Crystal & Symmetry & System & Functional & Theoretical electronic band gap [eV] & expt. \\
\hline
SrS (strontium sulfide) & - & thin film exposing the (001) face, approximately 12 Å thick, with Mg on the outermost Sr sites & PBE & 1.76 & - \\
ordered Hf0.5Zr0.5C & P4/mmm & (110) slab, 4.6 Å thick layer & rev-vdW-DF2 & 0.00 & - \\
Ga2GeTe & R3m & (11-20) slab, 4.2 Å thick layer & r2SCAN+D3(BJ) & 1.37 & - \\
MoGeSi & I4mm & (110) slab, 9.2 Å thick layer & rev-vdW-DF2 & 0.00 & - \\
thortveitite (Sc2Si2O7) & C2/m & - & GW (G0W0 from PBE) & 7.32 & - \\
NiW & - & (110) film, about 9 Å thick & LDA & 0.00 & - \\
InGaSSe & R3m & sheet, 2 layers & PBE0@PBE & 2.66 & - \\
Y3InP3N & P4/mmm & - & SCAN & 0.00 & - \\
In2GaAsSb2 & Imm2 & - & LDA & 0.00 & - \\
3R-AgAlO2 & - & (11-20) slab, 7.2 Å thick layer & HSE06@PBE & 2.77 & bulk AgAlO2 (3-layer polytype, R-3m): band gap 3.2 eV (powder, diffuse reflectance) \\
TaC (tantalum carbide) & - & thin film exposing the (11-20) face, thickness t ≈ 11 Å & r2SCAN+SOC & 0.00 & - \\
ordered Ge0.5Si0.5O2 & Cc & (010) slab, 8.9 Å thick layer & HSE06@PBE & 5.92 & - \\
ordered Ga1.5Al0.5O3 & R3 & - & GW (G0W0 from PBE) & 5.40 & Ga1.5Al0.5O3 (alloy, monoclinic beta, C2/m): band gap 5.15 eV (film, XPS energy loss onset) \\
Ni3Pd intermetallic & - & thin film exposing the (111) face, thickness t ≈ 8 Å & PBEsol & 0.00 & - \\
AgP2BiSe6 & R-3 & - & LDA & 1.04 & band gap 1.6 eV (an indirect gap, at 20 K, by optical transmission, on a thin flake) \\
BiSb3S3Te3 & Cm & sheet, 1 layer & GLLB-SC & 1.51 & - \\
ordered Hf0.5Zr0.5O2 & P2_1 & (001) slab, 10.5 Å thick layer & PBEsol & 2.33 & - \\
vulcanite CuTe & - & - & r2SCAN+D3(BJ) & 0.00 & - \\
InAlSb2 & R3m & (11-20) surface, 6.8 Å film & PBE & 0.19 & - \\
ZnGa2S4 & I-42m & (101) surface, 14.0 Å film & HSE06@PBE & 3.09 & - \\
BaSrZrTiO6 & F-43m & - & r2SCAN0 & 4.94 & - \\
zinc-blende GaN & F-43m & - & HSE06@PBE & 3.03 & band gap 3.3 eV (cubic) \\
Cd3Mg3Zn2S5Se3 & Cm & - & HSE06@PBE & 2.47 & - \\
ScAlO3 & R3c & (11-20) surface, 10.2 Å film & PBEsol & 3.81 & - \\
B1 CaO & - & (001) slab, 9.7 Å thick layer & HSE06@PBE & 4.27 & bulk CaO (NaCl type, Fm-3m): band gap 7.0 eV (approximate value) \\
K2HCl & R-3m & - & PBE & 3.73 & - \\
PtS2 (platinum sulfide) & P-3m1 & two-dimensional crystal, 3 ML & PW91 & 0.56 & PtS2 (P-3m1): optical gap 1.6 eV (nanostructure, 1 layer) \\
rock-salt YN & Fm-3m & (110) surface, 10.4 Å film & vdW-DF-C09 & 0.51 & bulk YN (Fm-3m): band gap 1.5 eV \\
CoFe intermetallic & Imma & (010) slab, 4.0 Å thick layer & PBEsol & 0.00 & bulk CoFe (phase not stated): band gap 0 eV (metallic, no gap) \\
AgIn intermetallic & - & thin film exposing the (100) face, t_film ≈ 12 Å, surface ∥ parent {101}_tet, Sn replacing the outermost In & PBE & 0.00 & - \\
wurtzite MgSe & P6_3mc & (11-20) slab, 10.5 Å thick layer & HSE06@PBE & 3.74 & bulk MgSe (zinc blende, F-43m): band gap 4.05 eV (300 K) \\
Sr2ZrTiO6 & Fm-3m & - & HSE06 & 3.87 & - \\